molybdic oxide [P4/nmm] by PET-OMAD-S (machine-learned potential) => volume per atom 14.1 Å³/atom [expt.: MoO3 (Pnma): volume 12.69 Å³/atom (diffraction)]
BaTeS₃ [Pnma] by DFT-PBEsol => volume per atom 26.9 Å³/atom